Calculated properties

[SevenNet-0 (machine-learned potential)] In3Mg (Cmmm, orthorhombic) (remark: doubtful: it relaxed to a cell whose proportions differ from the given one's by over 8%): volume = 25.7 Å³ per atom
[WC] Sn2Ge2Se3Te (P4/mmm, tetragonal), under 2 GPa pressure: volume = 24.4 Å³ per atom
[GGA-PBE] GaInSb2 (P3m1, trigonal), -3% axial strain in the [1-100] direction: volume = 32.8 Å³ per atom
[GGA-PBE] CuHgSTe (P-4m2, tetragonal): volume = 25.8 Å³ per atom
[PET-OMat-S+D3(BJ) (machine-learned potential)] HgCdSTe (P3m1, trigonal), (0001) plane strained biaxially by +1.6%: volume = 30.7 Å³ per atom
[SevenNet-l3i5 (machine-learned potential)] LuLaO2S (P3m1, trigonal): volume = 21.6 Å³ per atom
[SevenNet-0 (machine-learned potential)] CoSi2 (Cmce, orthorhombic): volume = 12.7 Å³ per atom; vs measured: CoSi2 (Fm-3m): volume 12.87 Å³/atom (diffraction)
[PET-OMat-S (machine-learned potential)] CuAgZr2Si4 (P-4m2, tetragonal): volume = 16.3 Å³ per atom